1. Pb4SnTe5 in R-3m, -1% biaxial strain in the (0001) plane: HSEsol calculated min. direct gap 0.879 eV; vs expt.: Pb0.8Sn0.2Te (alloy, Fm-3m): band gap = 0.21 eV (300 K, p-type, electrolyte contact, near-surface region, capacitance-voltage extrapolation)
2. Rb2LuScS4 in P-3m1: WC calculated min. direct gap 2.394 eV
3. wurtzite BP in P63mc, uniaxially strained by -3.6% along [0001]: HISS calculated min. direct gap 3.825 eV; vs expt.: BP (F-43m): smallest direct gap = 4.25 eV (film, photo- and electroreflectance)
4. KAsF4 in C2, (001) in-plane biaxial strain of -0.75%: GW (G0W0@r²SCAN) calculated min. direct gap 8.613 eV
5. KBiW2O8 in I-4, cell parameters taken from AgBiW2O8: DD-r²SCANH+SOC calculated min. direct gap 4.843 eV
6. C4F12P2 in P-1, at p = 0.5 GPa: DD-PBE0 calculated min. direct gap 7.551 eV
7. W2SeS2Te in Cm, uniaxially strained by +1% along [001]: DFT-HSE06 calculated min. direct gap 0.960 eV
8. CdZn6Se7 in R3m: DFT-r2SCAN calculated min. direct gap 1.434 eV